GdAu3Al7 (R-3c): theory against experiment

Volume. Calculations give 18.28 Å³/atom with PBE+U, 17.94 Å³/atom with DFT-r2SCAN, 18.26 Å³/atom with MACE-MPA-0 (machine-learned potential) and 18.31 Å³/atom with DFT-PBE. Measurements give 17.76 Å³/atom (diffraction).

Lattice constant c. Calculations give 21.15 Å with DFT-PBE and 21.16 Å with PBE+U. In the lab it is 20.947 Å (single crystal, 295 K, single-crystal X-ray diffraction).

Lattice constant a. Calculations give 8.114 Å with PBE+U and 8.121 Å with DFT-PBE. Measurements give 8.038 Å (diffraction).